Crystal & Space group & Case & Functional & Remark & Result & lab value \\
\hline
ordered Hf$_{0.5}$Zr$_{0.5}$O$_{2}$ & Pmmn, no. 59 & - & SevenNet-0+D3(BJ) (machine-learned potential) & - & average volume per atom 11.2 Å³/atom & - \\
HfTaO$_{4}$ & R-3m, no. 166 & ε_[0001] = -1%, uniaxial & DFT (PBE) & - & average volume per atom 10.7 Å³/atom & - \\
GeSiN$_{2}$O & Cc, no. 9 & - & HSE06@PBE & - & calculated bandgap 5.40 eV & - \\
alpha-NiS & P63/mmc & +2% biaxial strain in the (0001) plane, other dimensions held & DFT (PBEsol) & - & average DOS within approximately ±0.2 eV of the Fermi level 0.660 states/eV per atom; average Fermi velocity 3.589 10⁵ m/s; elastic strain energy 10.57 meV atom⁻¹; ⟨σ$_{∥}$⟩ (tension positive) 6.563 GPa & - \\
LaTiNO$_{2}$ & Pmma, no. 51 & - & CHGNet 0.3.0 (machine-learned potential) & - & average volume per atom 12.4 Å³/atom & - \\
GeSb$_{2}$S$_{2}$Te$_{2}$ & R3m, no. 160 & ε$_{biax}$ = +1% in the (0001) plane & rev-vdW-DF2 & - & elastic strain energy 1.378 meV atom⁻¹; ⟨σ$_{∥}$⟩ (tension positive) 0.829 GPa & - \\
MnBi & P6$_{3}$/mmc, no. 194 & at 4.5 GPa & DFT-LDA & - & average volume per atom 19.2 Å³/atom & MnBi (P63/mmc) at ambient pressure: volume = 24.50 Å³/atom (diffraction) \\
Mg2ZnO3 & P-3m1 & +1.6% uniaxial strain along [1-100] & DFT-LDA & - & average volume per atom 9.4 Å³/atom & - \\
LiCuIBr & R3m, no. 160 & - & DFT (PBE) & - & volumetric mass density 4.217 g cm⁻³; ⟨d$_{NN}$⟩ 2.553 angstrom; lattice parameter a 4.235 angstrom; c lattice constant 21.09 angstrom; mean distance between the iodine site and the 4 closest atoms 2.677 angstrom & - \\
VSeO$_{4}$ & P2$_{1}$/c, no. 14 & ferromagnetic & DFT (PBEsol) & - & average volume per atom 12.6 Å³/atom & - \\
Ba$_{2}$HfO$_{4}$ & I4/mmm, no. 139 & at 4 GPa & PET-OMAD-S (machine-learned potential) & - & average volume per atom 15.9 Å³/atom & - \\
ordered Ge$_{0.2}$Si$_{0.8}$ & R3m, no. 160 & ε_[11-20] = +1.5%, uniaxial & DFT (PBEsol) & doubtful: the gap is so narrow that the bands may be inverted & reciprocal of the direction-averaged inverse hole effective mass 0.191 m_e & - \\
Cr4O5 & Cmcm & - & DFT (PBEsol) & - & magnetic moment per atom 1.49 Bohr magnetons per atom & - \\
Hg5SeTe4 & I4/mmm & - & rev-vdW-DF2 & - & formation energy from the elements -0.12 eV per atom & - \\
cubic PbTiO$_{3}$ & Pm-3m, no. 221 & - & GLLB-SC & - & calculated bandgap 3.05 eV & - \\
BaAgVF6 & P-31c & - & PBE+U & - & formation energy from the elements -3.13 eV per atom & - \\